Simulation summary

Calculations on Ni$_{3}$Sn (space group P6$_{3}$/mmc, No. 194) (-2.4% [1$\bar{1}$00] uniaxial strain) with HSE06 yield a D(E) averaged from about 0.2 eV below to about 0.2 eV above E$_{F}$ of 0.318 states/eV per atom, an elastic strain energy of 5.287 meV/atom and a uniaxial stress (tension positive) of -5.706 GPa.

Calculations on Sc$_{3}$TaO (space group Pm$\bar{3}$m, No. 221) with MACE-MPA-0 (machine-learned potential) yield a Hill shear modulus of 40.10 GPa, a VRH-averaged elastic modulus E of 105.3 GPa, an elastic modulus C$_{11}$ of 119.7 GPa, an elastic modulus C$_{12}$ of 80.48 GPa, an elastic modulus C$_{44}$ of 64.49 GPa and a Voigt-Reuss-Hill Poisson ratio ν$_{VRH}$ of 0.312.

With PET-MAD-S 1.6 (machine-learned potential), we obtain for MgHgS2 (space group I-42d) a Hill shear modulus of 16.68 GPa, a VRH-averaged elastic modulus E of 45.56 GPa, an elastic modulus C$_{11}$ of 67.63 GPa, an elastic modulus C$_{12}$ of 50.52 GPa, an elastic modulus C$_{13}$ of 50.44 GPa and an elastic modulus C$_{33}$ of 70.47 GPa.

With LDA, we obtain for ScGaAl$_{2}$N$_{4}$ (space group Cm, No. 8) (remark: doubtful: it includes the strain energy of another functional's geometry) a ΔH$_{f}$ of -1.51 eV/atom.

With PET-MAD-S 1.6+D3(BJ) (machine-learned potential), we obtain for In4BP3Sb2 (space group Cm) a bulk modulus K of 65 GPa.

Calculations on VIrPd (space group P6$_{3}$/mmc, No. 194) with SevenNet-0 (machine-learned potential) yield a lowest zone-center optical phonon frequency (negative if imaginary) of -36.70 cm-1.

With PET-OMat-S (machine-learned potential), we obtain for Rb$_{2}$PbCl$_{6}$ (space group P$\bar{3}$m1, No. 164) an average volume per atom of 33.5 Å³/atom. As measured, Rb2PbCl6 (Fm-3m) has a volume of 29.46 Å³/atom (diffraction).

With PBEsol, we obtain for Hg2Zn4S3Se3 (space group P3m1) (-2% uniaxial strain along [0001]) an elastic strain energy of 2.624 meV/atom and a uniaxial stress (tension positive) of -1.836 GPa.

Calculations on Na$_{2}$BiIO$_{6}$ (space group Fm$\bar{3}$m, No. 225) with MACE-MPA-0 (machine-learned potential) yield a ΔH$_{f}$ of -1.16 eV/atom.

Calculations on RbAuS (space group Cmcm) with HSE06+BSE yield a binding energy of the lowest zero-momentum exciton of 0.580 eV.

With r2SCAN, we obtain for B$_{2}$PSb (space group R3m, No. 160) (-1% [11$\bar{2}$0] uniaxial strain) an average Poisson strain of 0.135 %.

Calculations on ZnSnTeO$_{6}$ (space group P312, No. 149) with SCAN+rVV10 yield a conduction-band effective mass of 0.25 m_e.

Calculations on SbN2SeS (space group C2/m) with r2SCAN+D3(BJ)+SOC yield a D(E) averaged from about 0.4 eV below to about 0.4 eV above E$_{F}$ of 0.325 states/eV per atom.

With DD-r2SCANH, we obtain for InZnF$_{3}$ (space group Pm$\bar{3}$m, No. 221) a computed E$_{g}$ of 4.57 eV.

Calculations on AuCu$_{6}$Zn (space group P4/mmm, No. 123) with MACE-MPA-0 (machine-learned potential) yield a bulk modulus K of 128 GPa.

Calculations on FeSi (space group P6/mmm, No. 191) with HISS (remark: doubtful; without LO-TO splitting) yield a highest-frequency Γ mode without LO–TO splitting of 435 cm-1. As measured, FeSi (cubic B20, P213) has a highest zone-centre phonon of 454 cm⁻¹ (single crystal, 4 K, far-infrared reflectivity).

With PBEsol, we obtain for Hg$_{6}$Se$_{5}$Te (space group P3m1, No. 156) an average volume per atom of 29.8 Å³/atom.

Calculations on Tl$_{2}$HgSiSe$_{4}$ (space group I$\bar{4}$2m, No. 121) (+2.4% shear, axes [110] and [001]) with SevenNet-0 (machine-learned potential) yield an elastic strain energy of 0.108 meV/atom and a τ$_{shear}$ of 0.054 GPa.

Calculations on Rb$_{2}$TlPO$_{4}$ (space group Imm2, No. 44) with PBEsol (remark: without LO-TO splitting) yield a highest-frequency Γ mode without LO–TO splitting of 991 cm-1.

Calculations on ScCoC2 (space group Amm2) with revTPSS yield a D(E) averaged from about 0.2 eV below to about 0.2 eV above E$_{F}$ of 0.386 states/eV per atom and an average band velocity magnitude at E$_{F}$ of 2.815 10⁵ m/s.

With r2SCAN, we obtain for NiVF6 (space group R-3) (on the lattice of NiWF6) an average nearest-neighbour interatomic distance of 1.875 angstrom and an average nearest-neighbor distance at the 6-coordinate V site of 1.857 angstrom.

With MACE-MPA-0 (machine-learned potential), we obtain for AuPt (space group Pmmn, No. 59) an average volume per atom of 16.8 Å³/atom.

Calculations on RbMg$_{4}$Bi$_{3}$ (space group P4/mmm, No. 123) with HSE06 (remark: doubtful) yield a conduction-band effective mass of 0.36 m_e.

Calculations on Y$_{2}$VBiO$_{8}$ (space group I$\bar{4}$m2, No. 119) with PBEsol yield an average volume per atom of 14.3 Å³/atom.

With PBEsol, we obtain for CuNiGaAl (space group P4mm) (on the lattice of PdNiGaAl) a bulk resistivity at room temperature of 12.2 μΩ·cm.

Calculations on LaScZn$_{2}$ (space group P4/mmm, No. 123) with PET-OMat-S (machine-learned potential) yield a bulk modulus K of 55 GPa.

With r2SCAN+D3(BJ), we obtain for CaTlN (space group P4/nmm, No. 129) a D(E) averaged from about 0.2 eV below to about 0.2 eV above E$_{F}$ of 0.137 states/eV per atom.

With HISS+SOC, we obtain for Ba2HfS4 (space group I4/mmm) (-2.25% biaxial strain in the (001) plane, other dimensions held) a computed E$_{g}$ of 1.96 eV.

Calculations on CaCu (space group R-3m) with rev-vdW-DF2 yield a computed E$_{g}$ of 0.00 eV.

Calculations on ordered Sn$_{0.5}$Ge$_{0.5}$O (space group P4/nmm, No. 129) (+1% [100] uniaxial strain) with rev-vdW-DF2 yield an elastic strain energy of 0.027 meV/atom and a uniaxial stress (tension positive) of 0.225 GPa.

Calculations on SnSi3O8 (space group Pmmm) with HSE06+BSE yield a n(589 nm) with excitonic effects of 1.887.

With PBEsol, we obtain for Ru5Ga (space group Cmmm) (remark: without LO-TO splitting) a highest-frequency Γ mode without LO–TO splitting of 246 cm-1.